DFT results

r2SCAN+SOC predicts that trigonal Nb₃TiC₂P₂ (space group P3m1) has a density of states within about 0.2 eV of the Fermi level of 0.262 states/eV per atom.
r2SCAN50 predicts that tetragonal Sr₄SbTe₂Cl (space group I4/mmm) (+1.2% (100) biaxial strain) has a calculated smallest direct gap of 3.856 eV.
GGA-PBEsol gives triclinic Al₂ZnSeTe₃ (space group P1) (-0.75% [001] uniaxial strain) a static dielectric constant of 11.
r²SCAN predicts that cubic RhRuTa₂ (space group Fm3̄m) has a density of 14.76 g/cm³, a mean distance to the nearest neighbour of 2.744 Å, a lattice constant a of 6.338 Å and a mean distance from the Ta site to its 8 nearest neighbours of 2.744 Å.
In the lab, unstrained CaNb2O6 (Pbcn) shows a volume of 12.41 Å³/atom (diffraction). MACE-MPA-0 (machine-learned potential) gives CaNb2O6 (space group C2/m) (-0.5% biaxial strain in the (001) plane) a volume of 14 Å³/atom.
HSE06 gives tetragonal AlGa₂ZnCa (space group I4̄m2) (+3% (001) biaxial strain) (remark: without LO-TO splitting) a highest zone-center phonon frequency of 260 cm-1.
HSE06 predicts that CdLaAg2 (space group R-3m) has a density of states within about 0.2 eV of the Fermi level of 0.710 states/eV per atom, a mean Fermi velocity of 5.325 10⁵ m/s, a shear modulus (Hill average) of 16.65 GPa, a Young's modulus (Hill average) of 45.43 GPa, an elastic constant C11 of 97.07 GPa and an elastic constant C12 of 47.07 GPa.
SOGGA gives Pt2AgAu (space group P2/m) (+1% biaxial strain in the (001) plane) a volume of 16 Å³/atom.
GGA-PBEsol predicts that orthorhombic Zn₅S₄Se (space group Imm2) has a formation energy of -0.8 eV/atom.
PBEsol+D3 predicts that tetragonal Cs₂GeCl₅Br (space group I4mm) (+0.8% [110] uniaxial strain) has an energy relative to the unstrained cell of 0.115 meV/atom and a uniaxial stress, positive in tension of 0.155 GPa.
vdW-DF3-opt2 predicts that orthorhombic MgGe₂O₅ (space group Cmcm) has a calculated smallest direct gap of 2.704 eV.
GGA-PBEsol gives tetragonal CuSc₂Mg₂ (space group I4/mmm) (-1.5% strain along [100], no Poisson relaxation) a density of states within about 0.2 eV of the Fermi level of 0.893 states/eV per atom.
BEEF-vdW predicts that KGeSb (space group P3m1) has a lowest optical phonon at the zone centre (negative if imaginary) of 77.95 cm⁻¹.
GGA-PBEsol gives trigonal Ti₂WS₅Te (space group P3m1) (remark: doubtful: it includes the strain energy of another functional's geometry) a formation energy of -1.0 eV/atom.
GGA-PBEsol predicts that monoclinic K₂H₂TeS (space group Cm) has a density of 2.763 g/cm³, a mean distance to the nearest neighbour of 2.002 Å, a mean distance from Te to its nearest neighbour of 2.489 Å and a mean distance from S to its nearest neighbour of 2.489 Å.
r²SCAN predicts that chalcopyrite magnesium silicon arsenide (space group I4̄2d) (+1.6% (100) biaxial strain) has a lowest optical phonon at the zone centre (negative if imaginary) of 86.41 cm⁻¹, a mean lattice thermal conductivity at 300 K of 22.01 W/(m K), a lattice thermal conductivity across the c axis at 300 K of 21.76 W/(m K), a lattice thermal conductivity along the c axis at 300 K of 22.52 W/(m K) and a mean lattice thermal conductivity at 300 K with a single isotope of each element of 22.26 W/(m K).
optB88-vdW predicts that orthorhombic PtYLaGe (space group Amm2) has a density of states within about 0.2 eV of the Fermi level of 0.530 states/eV per atom and a mean Fermi velocity of 3.144 10⁵ m/s.
rVV10 gives monoclinic VNbMgO₂F₈ (space group Cm) a bulk modulus of 25 GPa.
TM predicts that cubic NiWTi₂ (space group Fm3̄m) has a volume of 14 Å³/atom.
optPBE-vdW gives Y2PtAg (space group Fm-3m) (remark: without LO-TO splitting) a highest zone-center phonon frequency of 164 cm-1.
optB88-vdW gives tetragonal NiRh₂YB (space group P4/mmm) a lowest optical phonon at the zone centre (negative if imaginary) of 78.79 cm⁻¹.
GGA-PBEsol predicts that tetragonal NiZrHf₂ (space group P4/mmm) has a volume of 18 Å³/atom.
r²SCAN predicts that tetragonal PtRh₂LuB (space group P4/mmm) has a volume of 15 Å³/atom.
GGA-PBEsol gives HfTa2Mo (space group P4/mmm) a phonon-limited resistivity at 300 K of 25 μΩ cm.
Stillinger-Weber (force field) gives orthorhombic ZnCdSeTe (space group Pmm2) (+3% (001) biaxial strain) an energy relative to the unstrained cell of 11.32 meV/atom and a mean in-plane stress, positive in tension of 2.140 GPa.
HSE06 gives Ba2AlNbO6 (space group Fm-3m) (on the lattice of Ba2AlBiO6) a lowest optical phonon at the zone centre (negative if imaginary) of 124.1 cm⁻¹.
HSE06 gives Mo2RuIr5Al4 (space group I4/mmm) a volume of 14 Å³/atom.
HSE06 gives rhombohedral ZnMgLi₂N₂ (space group R3m) a calculated band gap of 2.6 eV.
When unstrained AgInTe2 (I-42d) is measured, the static permittivity is 16.1 (298 K). GGA-PBEsol gives tetragonal silver indium ditelluride (space group I4̄2m) (+0.5% (110) biaxial strain) (remark: doubtful) a static dielectric constant of 14.
r²SCAN predicts that YCuO2 (space group C2/m) has a highest zone-centre vibration of the computed cell of 679.4 cm⁻¹.
MACE-MPA-0+D3(BJ) (machine-learned potential) predicts that monoclinic InGeS₃ (space group C2/m) has a formation energy of -0.5 eV/atom.
In experiments on unstrained BN (F-43m), the volume is 5.91 Å³/atom (diffraction). LDA gives cubic boron nitride (+0.5% (111) biaxial strain) a volume of 6 Å³/atom.